InGa2N3 [P3m1], C substituting for N (site 2 of 6), 1 in 18 by GGA-PBEsol (remark: doubtful) → total magnetic moment per cell 0.107 Bohr magnetons, maximum local spin moment 0.012 Bohr magnetons
Li2ZrWO6 [R3], Mo substituting for W, 1 in 4 by GGA-PBEsol → unit cell dimension a 5.164 Å, c-axis lattice parameter 13.86 Å, average distance from the dopant site to its 6 nearest neighbors 1.924 Å, ΔV/V (per-atom volumes) -0.105 %
β-tin Si [I41/amd], (001) surface, 4.6 Å film by GGA-PBEsol → mean nearest-neighbor separation 2.406 Å, slab thickness between the outermost nuclei 2.774 Å, minimum interatomic distance 2.372 Å
CsSrBrCl2 [P4mm, tetragonal] by GGA-PBEsol (remark: doubtful) → hole effective mass (harmonic mean over directions) 2.427 m_e
layered hexagonal AlN [P6_3/mmc, hexagonal], neutral vacant N site, 48-atom host supercell, Al-rich regime by GGA-PBE → formation energy 2.85 eV
CdSnO3 [Pnma, orthorhombic], (001) facet, t_film = 11.1 Å by r²SCAN+D3(BJ) → electron affinity χ 5.82 eV
Zr2SnGeO8 [I-42m, tetragonal] by GGA-PBE → theoretical band gap 2.60 eV
ordered Si0.25Ge0.75 [P-4m2, tetragonal] by GGA-PBEsol → ρ_calc 4.645 g cm⁻³, mean nearest-neighbor separation 2.417 Å, average bond length from Ge to its 4 closest atoms 2.432 Å, average bond length from Si to its 4 closest atoms 2.407 Å
cubic Ag2O by GGA-PBEsol → unit cell dimension a 4.704 Å, ρ_calc 7.396 g cm⁻³, mean nearest-neighbor separation 2.037 Å, minimum interatomic distance 2.037 Å [experiment: a = 4.72 Å (cuprite), density = 7.22 g/cm³ (cubic, 298 K)]
HfO2 [Pbca, orthorhombic], (001) facet, t_film = 15.3 Å by GGA-PBE → γ_surf 1.59 J/m²
TiVS4 [P-3m1, trigonal], Ga replacing vanadium, -2.4% biaxial strain in the (0001) plane, 1/4 doping by PBE+D3(BJ) → ΔE_sub 2.61 eV
SnP [I4mm, tetragonal], (110) facet, t_film = 5.4 Å by WC (remark: doubtful: it includes the strain energy of another functional's geometry) → γ_surf 0.47 J/m²
BiNbCl8 [P2, monoclinic] by HSE06@PBE → theoretical band gap 3.02 eV
MgHfB4 [Pmmm] by r²SCAN+rVV10 → near-Fermi-level density of states (DOS, window half-width ≈ 0.4 eV) 0.202 states/eV per atom
alpha-quartz GeO2 [P3_121, trigonal], (0001) facet, t_film = 7.6 Å by GGA-PBEsol → electron affinity χ 5.45 eV
InMo [Pm-3m] by DFT-LDA → compression modulus 179 GPa
Al6As4BiSb [C222, orthorhombic] by GGA-PBEsol → compression modulus 63 GPa
MgCu2-type HfMo2, neutral Mo-on-Hf antisite defect, 24-atom host supercell, Mo-rich regime by DFT-LDA (remark: doubtful: it includes the strain energy of another functional's geometry) → formation energy 1.51 eV
YCuAs2 [P4/nmm, tetragonal], (100) facet, t_film = 3.9 Å by GGA-PBEsol → γ_surf 1.16 J/m²
ordered MoS0.5Se1.5 [Cm, monoclinic], atomically thin sheet, 2 layers thick by optB88-vdW (remark: doubtful) → electron affinity χ 3.98 eV
FeCoNi [I4mm, tetragonal] by BLYP → net magnetization 1.59 μB/atom [experiment: Fe0.333Co0.333Ni0.333 (alloy, Fm-3m): saturation moment per atom = 1.702 μB (5 K, SQUID magnetometry)]
W2MoSi6 [C222] by HSE06 hybrid DFT → theoretical band gap 0.36 eV
face-centered cubic Ru, Fe at a substitutional site, substituted fraction x = 1/27 by GGA-PBEsol → near-Fermi-level density of states (DOS, window half-width ≈ 0.4 eV) 1.045 states/eV per atom, near-EF spin polarization -2.23 %, total magnetic moment per cell 1.415 Bohr magnetons, maximum local spin moment 2.046 Bohr magnetons
Cs2AgInClF5 [I4mm] by PET-MAD-S 1.6 (machine-learned potential) → shear modulus (VRH average) 13.79 GPa, E_VRH 36.43 GPa, maximum phonon frequency at Γ (simulation cell) 477.4 1/cm, mixing energy relative to Cs2AgInCl6 and Cs2AgInF6 in the Fm-3m structure 33.56 meV atom⁻¹, νH 0.321, longitudinal wave velocity of the polycrystalline aggregate 3.249 km/s